{"compound": "epsilon-FeSi-type nickel monosilicide", "method": "PET-OMAD-S (machine-learned potential)", "remark": "without LO-TO splitting", "top zone-centre optical mode [1/cm]": 380, "observed": "NiSi (Pnma): highest zone-centre phonon = 398 cm⁻¹ (film, Raman scattering at room temperature)"}
{"compound": "Ti2PtNiCu2Al2", "space_group": "P-4m2", "method": "PBEsol", "remark": "without LO-TO splitting", "top zone-centre optical mode [1/cm]": 330}
{"compound": "rhombohedral CdB2GeO6", "space_group": "R-3", "method": "r2SCAN", "remark": "without LO-TO splitting", "top zone-centre optical mode [1/cm]": 1246}
{"compound": "HfNb2O7", "space_group": "Pa-3", "system": "at 2 GPa", "method": "PBEsol", "remark": "without LO-TO splitting", "top zone-centre optical mode [1/cm]": 1000}
{"compound": "monoclinic In2SSe2", "space_group": "C2/m", "method": "PET-MAD-S 1.6 (machine-learned potential)", "remark": "without LO-TO splitting", "top zone-centre optical mode [1/cm]": 267}
{"compound": "MgZn4STe4", "space_group": "I-4", "method": "MACE-MPA-0 (machine-learned potential)", "remark": "without LO-TO splitting", "top zone-centre optical mode [1/cm]": 256}
{"compound": "trigonal Cu2Ga2Al", "space_group": "P-3m1", "method": "PBEsol", "remark": "without LO-TO splitting", "top zone-centre optical mode [1/cm]": 310}
{"compound": "rhombohedral YGaO3", "space_group": "R-3c", "method": "MACE-MPA-0+D3(BJ) (machine-learned potential)", "remark": "without LO-TO splitting", "top zone-centre optical mode [1/cm]": 708}
{"compound": "tetragonal HfZrRu2P2", "space_group": "P-4m2", "method": "r2SCAN", "remark": "without LO-TO splitting", "top zone-centre optical mode [1/cm]": 268}
{"compound": "monoclinic NaPSe3", "space_group": "C2/m", "method": "PET-OMat-S (machine-learned potential)", "remark": "without LO-TO splitting", "top zone-centre optical mode [1/cm]": 464}
{"compound": "orthorhombic Mg2GeO4 (magnesium orthogermanate)", "space_group": "Imma", "method": "r2SCAN", "remark": "without LO-TO splitting", "top zone-centre optical mode [1/cm]": 713, "observed": "Mg2GeO4 (Fd-3m): highest zone-centre phonon = 777 cm⁻¹ (powder, Raman)"}
{"compound": "Sc2CS", "space_group": "R3m", "system": "+1% biaxial strain in the (0001) plane", "method": "SevenNet-0 (machine-learned potential)", "remark": "without LO-TO splitting", "top zone-centre optical mode [1/cm]": 491}
{"compound": "tetragonal LiMgLaPd2", "space_group": "I-4m2", "system": "+1.6% uniaxial strain along [100], other dimensions held", "method": "PET-OMAD-S (machine-learned potential)", "remark": "without LO-TO splitting", "top zone-centre optical mode [1/cm]": 383}
{"compound": "chalcopyrite cadmium tin diphosphide", "system": "+2.25% shear strain between [001] and [100]", "method": "r2SCAN", "remark": "without LO-TO splitting", "top zone-centre optical mode [1/cm]": 345}
{"compound": "T′-La2PdO4", "space_group": "I4/mmm", "system": "on the lattice of La2CuO4", "method": "PET-OMat-S (machine-learned potential)", "remark": "without LO-TO splitting", "top zone-centre optical mode [1/cm]": 600}
{"compound": "1T-HfSe2", "space_group": "P-3m1", "system": "-2.4% uniaxial strain along [11-20]", "method": "PET-OMAD-S+D3(BJ) (machine-learned potential)", "remark": "without LO-TO splitting", "top zone-centre optical mode [1/cm]": 228}